First-principles data

Q: What does PBE give for rhombohedral CdRb2Se2O6 (R-3m, No. 166)?
A: The formation energy from the elements is -1.28 eV per atom.

Q: What does r2SCAN give for orthorhombic Ti2HfPb3S9 (Cmmm, No. 65)?
A: The formation energy from the elements is -1.04 eV per atom.

Q: What does PBEsol give for tetragonal AlRhTi2 (P4/mmm, No. 123)?
A: The formation energy from the elements is -0.58 eV per atom.

Q: What does PBEsol give for rhombohedral ZrAl2SrO6 (R32, No. 155)?
A: The formation energy from the elements is -3.07 eV per atom.

Task: estimate the PBE result for orthorhombic Ru2SrBaO6 (Amm2, No. 38).
Answer: formation energy from the elements -1.69 eV per atom

Q: What does WC give for trigonal GaInCu2O4 (P-3m1, No. 164)?
A: The formation energy from the elements is -1.19 eV per atom.

Q: What does MACE-MPA-0 (machine-learned potential) give for cubic V3ZrN4 (Pm-3m, No. 221)?
A: The formation energy from the elements is -1.11 eV per atom.

As measured, Si3N4 (P63) has a formation enthalpy of -828 kJ/mol, or -1.226 eV/atom (powder, 298.15 K, fluorine combustion calorimetry).
Q: What does rSCAN give for willemite-II Si3N4 (I-43d) (remark: doubtful: it includes the strain energy of another functional's geometry)?
A: The formation energy from the elements is -1.14 eV per atom.

Task: estimate the PBE+U result for Cs2KCrF7 (P4/mbm).
Answer: formation energy from the elements -2.94 eV per atom

In experiments on BN (P63/mmc), the formation enthalpy is -254.4 kJ/mol, or -1.318 eV/atom (hexagonal, 298 K).
Q: What does r2SCAN give for h-BN (P63/mmc starting geometry) (remark: doubtful: it includes the strain energy of another functional's geometry)?
A: The formation energy from the elements is -1.37 eV per atom.

Q: What does r2SCAN give for trigonal Sn6GaAlZr10 (P-31m, No. 162)?
A: The formation energy from the elements is -0.70 eV per atom.

Q: What does PBE give for MgZnSe2 (R-3m)?
A: The formation energy from the elements is -0.80 eV per atom.

Q: What does PBE+U give for orthorhombic CoAgLa4O8 (Cmmm, No. 65)?
A: The formation energy from the elements is -2.86 eV per atom.

Q: What does SevenNet-0 (machine-learned potential) give for Pd8Ta3Si (P-6m2)?
A: The formation energy from the elements is -0.38 eV per atom.

Task: estimate the PBE result for tetragonal Ni2Tm2Mg (P4/mbm, No. 127).
Answer: formation energy from the elements -0.41 eV per atom

Task: estimate the PBEsol result for cubic ordered Sn0.125Ge0.875 (P-43m, No. 215).
Answer: formation energy from the elements 0.03 eV per atom

Task: estimate the PBE result for trigonal CrAuTe2 (P-3m1, No. 164).
Answer: formation energy from the elements -0.05 eV per atom

Q: What does PBE give for SnZn2O3 (P63mc)?
A: The formation energy from the elements is -1.22 eV per atom.

Q: What does r2SCAN give for rhombohedral Ti2ZrHf2O10 (R3m, No. 160)?
A: The formation energy from the elements is -3.51 eV per atom.

Task: estimate the MACE-MPA-0 (machine-learned potential) result for monoclinic PdNiSi2 (P21/m, No. 11).
Answer: formation energy from the elements -0.52 eV per atom

Task: estimate the PBE result for tetragonal ordered ZnSe0.2Te0.8 (I-4, No. 82).
Answer: formation energy from the elements -0.38 eV per atom

As measured, NbLiO3 (R3c) has a formation enthalpy of -2.8299 eV/atom (hexagonal, 298 K).
Q: What does PBEsol give for trigonal NbLiO3 (R3c starting geometry)?
A: The formation energy from the elements is -2.68 eV per atom.

Task: estimate the PBE result for TiTaGeSi3 (C222) (remark: doubtful: it includes the strain energy of another functional's geometry).
Answer: formation energy from the elements -0.44 eV per atom

Task: estimate the PBEsol result for rhombohedral Sn2Li2C3 (R3m, No. 160).
Answer: formation energy from the elements 0.87 eV per atom

Q: What does SevenNet-0 (machine-learned potential) give for monoclinic ZrHf2GeO8 (P2/m, No. 10)?
A: The formation energy from the elements is -3.00 eV per atom.

Task: estimate the PBE result for Hf2CS MAX phase (remark: doubtful: it includes the strain energy of another functional's geometry).
Answer: formation energy from the elements -1.37 eV per atom

Task: estimate the PET-MAD-S 1.6 (machine-learned potential) result for Cs2SnBrClI4 (I4mm).
Answer: formation energy from the elements -1.38 eV per atom

Task: estimate the r2SCAN result for double perovskite AgBa2O6I (remark: doubtful: it includes the strain energy of another functional's geometry).
Answer: formation energy from the elements -1.72 eV per atom

Q: What does revPBE give for cubic Ga2CrO4 (Fd-3m, No. 227) (remark: not the ground state; doubtful: it includes the strain energy of another functional's geometry)?
A: The formation energy from the elements is -1.52 eV per atom.

Task: estimate the PBE+D3(BJ) result for LuScO2Br2 (P4mm).
Answer: formation energy from the elements -3.00 eV per atom

Task: estimate the revTPSS result for Mg4As2Se (P-6m2) (remark: doubtful: it includes the strain energy of another functional's geometry).
Answer: formation energy from the elements -0.65 eV per atom

Q: What does PBEsol give for tetragonal FeScLa2O6 (P4/mmm, No. 123) (remark: doubtful: it includes the strain energy of another functional's geometry)?
A: The formation energy from the elements is -3.05 eV per atom.